Simulation summary

crystal; symmetry; case; measured; functional; calculated band gap [eV]
TiZrV2Se8; P2/m; at 1 GPa; -; HSE06+D3(BJ); 0.00
B7P4Sb3; R3m; -; -; r2SCAN; 0.24
HfCrRuAl; F-43m; ε_biax = +0.8% in the (111) plane; -; WC; 0.00
Ti2SSe3; P21/m; -; -; HSE06; 0.45
V6Cu3Ag; Amm2; -1% biaxial strain in the (100) plane; -; PBEsol; 0.00
Au5Al3; P4/mmm; -; -; HSE06; 0.00
MgFeIr2; Fm-3m; -; -; HSE06; 0.00
La3FeIn; Pm-3m; -; -; PBEsol; 0.00
IrRu8; I4/mmm; -; -; HSEsol; 0.00
HfGeO4; Cm; -; -; DD-r²SCANH; 5.83
B20 RuSi; -; -; band gap = 0.26 eV (electrical transport); N12-SX; 0.87
Sn2GePb; I-42d; +1.5% strain along [001], no Poisson relaxation; -; TM; 0.00
MgHf3C; Pm-3m; -; -; HSE06; 0.00
Ti4GaC2S; P-6m2; -; -; HSEsol; 0.00
C28H14O6; P21/c; at 2 GPa; -; HSE06+D3(BJ); 1.05
Ba4PtP; P2/m; -; -; HSE06; 0.00